DFT results

Calculations on MoNbS3Se in P3m1 with LDA yield a density of states within about 0.2 eV of the Fermi energy of 0.511 states/eV per atom.
Calculations on CsMnSe2 in I-4m2 with BEEF-vdW yield a density of states within about 0.2 eV of the Fermi energy of 0.602 states/eV per atom, an average v_F of 2.581 10⁵ m/s, a spin polarization P close to the Fermi level of 100 % and a maximum site-projected spin moment of 3.872 μ_B.
Calculations on AuCa2Sb in P4/mmm with PBEsol yield a density of states within about 0.2 eV of the Fermi energy of 0.303 states/eV per atom, an average v_F of 6.640 10⁵ m/s, a Voigt–Reuss–Hill shear modulus of 21.82 GPa, a polycrystalline Young's modulus (Hill) of 57.26 GPa, a c11 of 78.68 GPa and a c12 of 25.08 GPa.
With r²SCAN, we obtain for YPd5Te in P4/mmm a density of states within about 0.2 eV of the Fermi energy of 0.366 states/eV per atom.
Calculations on cubic NZr (+1.6% biaxial strain parallel to (110), zero out-of-plane strain) with r²SCAN yield a density of states within about 0.2 eV of the Fermi energy of 0.335 states/eV per atom, an average v_F of 10.10 10⁵ m/s, a Drude ħω_p (rms average over x, y and z) of 8.641 eV, a ρ_0λ averaged over transport directions of 6.915 10⁻¹⁶ Ω m², a strain energy of 11.43 meV atom⁻¹ and a mean in-plane stress (negative in compression) of 9.161 GPa. As measured, NZr (Fm-3m) has a plasma energy of 7.66 eV (film, 295 K, Drude-Lorentz fit to published optical spectra).
With r2SCAN+SOC, we obtain for Ti3Mo5 in Cmmm a density of states within about 0.2 eV of the Fermi energy of 1.237 states/eV per atom.
Calculations on Y2Pt2Cu in Immm with HSE06 (remark: doubtful: the average over energy may be far from the value at the Fermi level itself, and can even change the other way) yield a density of states within about 0.2 eV of the Fermi energy of 0.393 states/eV per atom.
With BLYP, we obtain for Ba2Zn3 in Immm a density of states within about 0.2 eV of the Fermi energy of 0.686 states/eV per atom.